First-principles data

When TiSi (P4/nmm) is calculated with r²SCAN, the density of states within about 0.2 eV of the Fermi level is 0.938 states/eV per atom.
Experiment gives unstrained HfS2 (P-3m1) an electronic permittivity of 6.2 (in the basal plane, infrared reflectivity) and a refractive index of 2.49. We ran PBE+D3(BJ) on 1T-HfS2 (under biaxial strain of -1.5% in the (0001) plane, other dimensions fixed) and found that its lowest optical phonon at the zone centre (negative if imaginary) is 154.3 cm⁻¹, its mean electronic relative permittivity is 9.666 and its long-wavelength refractive index (mean over directions) is 3.109.
We ran PBE on GaAl3P2N6 (P3m1) and found that its volume is 11 Å³ per atom.
When Sn4GeSi7 (Cm) (ε_[010] = -1%, uniaxial) is calculated with r²SCAN, the longest distance from Si to its first shell of neighbours is 2.619 Å and the mean transverse strain is 0.233 %.
We ran GW (G₀W₀@PBE) on In2AlGaN4 (P3m1) and found that its theoretical band gap is 1.4 eV.
When La2Ni5Cu5 (Amm2) is calculated with PBE, the formation energy is -0.3 eV per atom.
When Ti2TaAlC2 (P63/mmc) is calculated with PET-OMat-S (machine-learned potential) (remark: without LO-TO splitting), the highest zone-center phonon frequency is 651 cm⁻¹.
We ran HSE06@PBE on LaBi3O8 (Cm) (+1.5% equibiaxial strain in (100)) and found that its theoretical band gap is 1.8 eV.
When Ga3B3N4Sb2 (P-6m2) is calculated with LDA, the theoretical band gap is 0.0 eV.
When ZrCl4 (P2/c) (ε = -4.5% along [010], all other strain components zero) is calculated with LDA, the theoretical band gap is 3.2 eV.
We ran rSCAN on Li2MnTa3O8 (R3m) (ε_[0001] = +3%, uniaxial) and found that its net magnetic moment is 0.3 μB per atom.
When NiAuSn8 (C222) (+2.4% equibiaxial strain in (100)) is calculated with PBEsol, the lattice constant a is 6.307 Å, the lattice constant b is 11.70 Å, the lattice constant c is 6.582 Å, the density is 8.240 g/cm³, the mean distance to the nearest neighbour is 2.732 Å and the shortest distance from Ni to its first shell of neighbours is 2.695 Å.
When HgMnSSe (R3m) (cell parameters taken from CdMnSSe) is calculated with r²SCAN, the density of states within about 0.4 eV of the Fermi level is 0.370 states/eV per atom and the largest spin moment on one atom is 3.960 μB.
Measurements on MgB2 (P6/mmm) find a shear modulus of 115.6 GPa (polycrystal, 295 K, resonant ultrasound spectroscopy) and a Young's modulus of 273.5 GPa (ceramic, resonant ultrasound spectroscopy). When AlB2-type MgB2 is calculated with PBE, the density of states at the Fermi level is 0.237 states/eV per atom, the mean Fermi velocity is 8.345 10⁵ m/s, the shear modulus (Hill average) is 119.5 GPa, the Young's modulus (Hill average) is 282.4 GPa, the elastic constant C11 is 425.4 GPa and the elastic constant C12 is 52.49 GPa.
When CsCl-type CuZr (+3% equibiaxial strain in (111)) is calculated with EAM (force field), the volume is 17 Å³ per atom.
When Pb2ZrTiO6 (Amm2) (+0.75% equibiaxial strain in (001)) is calculated with PBE, the hole mass (harmonic mean over directions) is 0.572 m_e.
When Al2O3 (Pna21) (under biaxial strain of +2.4% in the (010) plane, other dimensions fixed) is calculated with r²SCAN (remark: doubtful), the hole mass (harmonic mean over directions) is 2.797 m_e.
When CuSn2ZnO4 (P4mm) (at 8 GPa) is calculated with rVV10, the volume is 13 Å³ per atom.
We ran SevenNet-l3i5 (machine-learned potential) on ZrTi2Cr2N5 (R3m) and found that its formation energy is -1.1 eV per atom.
When EuCoZn12 (Fm-3c) is calculated with PBE+U, the formation energy is -0.2 eV per atom.
We ran PBE+D3(BJ) on In3GaSe4 (Cm) and found that its shortest distance from Se to its first shell of neighbours is 2.484 Å and its longest distance from Se to its first shell of neighbours is 2.682 Å.
When SnGeO4 (Pmn21) (ε_[100] = +4.5%, uniaxial) is calculated with MACE-MPA-0+D3(BJ) (machine-learned potential), the energy relative to the unstrained cell is 17.82 meV/atom and the uniaxial stress, positive in tension is 11.39 GPa.
When Cs4SnS4 (P-43m) is calculated with PBEsol, the shear modulus (Hill average) is 7.12 GPa, the Young's modulus (Hill average) is 18.43 GPa, the elastic constant C11 is 26.94 GPa, the elastic constant C12 is 9.00 GPa and the elastic constant C44 is 6.09 GPa.
When 27R-SiC (R3m) (+1.2% biaxial strain in the (0001) plane) is calculated with EDIP (force field), the energy relative to the unstrained cell is 4.660 meV/atom and the mean in-plane stress, positive in tension is 5.921 GPa.
We ran PET-MAD-S 1.6 (machine-learned potential) on TaWMoN3 (R3) (+1.5% equibiaxial strain in (0001)) and found that its energy relative to the unstrained cell is 8.190 meV/atom and its mean in-plane stress, positive in tension is 8.221 GPa.
When Ag5InSn2 (Pmm2) (at 1 GPa) is calculated with SCAN, the density of states within about 0.2 eV of the Fermi level is 0.247 states/eV per atom.
When hcp Li (P63/mmc) is calculated with PBE (remark: doubtful), the lowest optical phonon at the zone centre (negative if imaginary) is 96.65 cm⁻¹.
As measured, SnSe (Pnma) has a Young's modulus of 26.4 GPa (ultrasonic pulse echo). As measured, SnSe (α, Pnma) has a shear modulus of 16 GPa and a Poisson's ratio of 0.22. When rock-salt SnSe (Fm-3m) is calculated with PBE, the shear modulus (Hill average) is 29.81 GPa, the Young's modulus (Hill average) is 74.50 GPa, the elastic constant C11 is 125.8 GPa, the elastic constant C12 is 11.44 GPa, the elastic constant C44 is 18.67 GPa and the Poisson's ratio (Hill average) is 0.249.
We ran PBE+D3(BJ) on Au2HgInSn (P-6m2) and found that its theoretical band gap is 0.0 eV.
We ran PBE on CdSnO3 (R32) (+2% biaxial strain in the (11-20) plane) (remark: doubtful: the gap is so narrow that the bands may be inverted) and found that its mean electron effective mass is 0.13 electron masses.
We ran PBEsol on GaAl4P4As (R3m) and found that its lowest optical phonon at the zone centre (negative if imaginary) is 55.81 cm⁻¹, its mean electronic relative permittivity is 8.998, its long-wavelength refractive index (mean over directions) is 3.000 and its birefringence (extraordinary less ordinary index) is -0.009.
We ran SevenNet-l3i5 (machine-learned potential) on Ce2RuAlO6 (P4/mmm) and found that its formation energy is -2.5 eV per atom.